{"formula": "LiLu2NbO6", "sg": "R3", "xc": "DFT-PBEsol", "volume [Å^3/atom]": 12}
{"formula": "Mg2AuNi", "sg": "P4/mmm", "xc": "DFT-r2SCAN", "volume [Å^3/atom]": 16}
{"formula": "NaBaSF", "sg": "P4/nmm", "xc": "DFT-r2SCAN", "volume [Å^3/atom]": 23}
{"formula": "Ca3Bi2", "sg": "P-3m1", "xc": "DFT-r2SCAN", "remark": "doubtful: it relaxed to a cell whose proportions differ from the given one's by over 8%", "volume [Å^3/atom]": 36}
{"formula": "Ga2Al3P2As3", "sg": "R3m", "xc": "GFN1-xTB (tight binding)", "volume [Å^3/atom]": 22}
{"formula": "RhNi4Al5", "sg": "P4/mmm", "xc": "DFT-r2SCAN", "volume [Å^3/atom]": 12}
{"formula": "MgNb2Ti", "sg": "P4/mmm", "xc": "DFT-HSE06", "volume [Å^3/atom]": 18}
{"formula": "BaSnF6", "sg": "R-3m", "xc": "SevenNet-l3i5 (machine-learned potential)", "volume [Å^3/atom]": 16}
{"formula": "fluorite-type HgF2", "xc": "DFT-PBEsol", "volume [Å^3/atom]": 14, "measured": "volume = 14.17 Å³/atom (diffraction)"}
{"formula": "ZrRh2Au", "sg": "P4/mmm", "xc": "PET-OMat-S (machine-learned potential)", "volume [Å^3/atom]": 16}
{"formula": "GaAl2P3", "sg": "I-4m2", "case": "2 GPa", "xc": "GFN1-xTB (tight binding)", "volume [Å^3/atom]": 21}
{"formula": "Sc3Co", "sg": "P63/mmc", "xc": "DFT-HSE06", "remark": "doubtful: it relaxed to a cell whose proportions differ from the given one's by over 8%", "volume [Å^3/atom]": 20}
{"formula": "Ga3Al2AsSb4", "sg": "Imm2", "xc": "r²SCAN-L", "volume [Å^3/atom]": 28}
{"formula": "TiNbAl6", "sg": "Cmmm", "xc": "DFT (LDA)", "volume [Å^3/atom]": 15}
{"formula": "Ga3VO7", "sg": "R3m", "case": "biaxial ε∥ = -1%, (11-20) plane", "xc": "r²SCAN+rVV10", "volume [Å^3/atom]": 12}
{"formula": "Mg2ZnHg3Se3Te3", "sg": "Cm", "xc": "HISS", "volume [Å^3/atom]": 30}
{"formula": "BaCuPF", "sg": "P4/nmm", "xc": "WC", "volume [Å^3/atom]": 19}
{"formula": "zinc-blende SiGe", "sg": "F-43m", "case": "at 3 GPa", "xc": "DFT-PBEsol", "volume [Å^3/atom]": 21}
{"formula": "CuAu-ordered GaAlN2", "sg": "P-4m2", "xc": "DFT-r2SCAN", "volume [Å^3/atom]": 11}
{"formula": "SrAgBr6", "sg": "P-1", "xc": "DFT (LDA)", "volume [Å^3/atom]": 30}
{"formula": "AgBS2", "sg": "P2_1", "xc": "PET-OMAD-S (machine-learned potential)", "volume [Å^3/atom]": 18}
{"formula": "Ca2Al2S5", "sg": "Ima2", "xc": "DFT-HSE06", "volume [Å^3/atom]": 21}
{"formula": "Ca3Al2As4", "sg": "C2/c", "xc": "DFT-PBEsol", "volume [Å^3/atom]": 24}
{"formula": "TaVIr2O8", "sg": "Immm", "case": "biaxial ε∥ = -1%, (001) plane", "xc": "N12", "remark": "doubtful", "volume [Å^3/atom]": 10}
{"formula": "MgYNO", "sg": "Pmc2_1", "xc": "r²SCAN+D3(BJ)-ATM", "volume [Å^3/atom]": 14}
{"formula": "TaWC", "sg": "Cm", "xc": "DFT-PBEsol", "volume [Å^3/atom]": 13}
{"formula": "Li3PSSe3", "sg": "Cm", "xc": "DFT-PBEsol", "volume [Å^3/atom]": 22}
{"formula": "Zn2ZrO4", "sg": "Imma", "xc": "rigid-ion Morse (force field)", "volume [Å^3/atom]": 12}
{"formula": "BaSrRuCdO6", "sg": "Cm", "xc": "DFT-HSE06", "volume [Å^3/atom]": 14}
{"formula": "Ni9GaGe2", "sg": "P-3m1", "xc": "DFT-r2SCAN", "volume [Å^3/atom]": 11}
{"formula": "ordered Sn0.2Si0.8C", "sg": "I-4m2", "xc": "DFT-PBEsol", "volume [Å^3/atom]": 11}
{"formula": "ordered AlP0.5As0.5", "sg": "P3m1", "xc": "DFT-r2SCAN", "volume [Å^3/atom]": 22}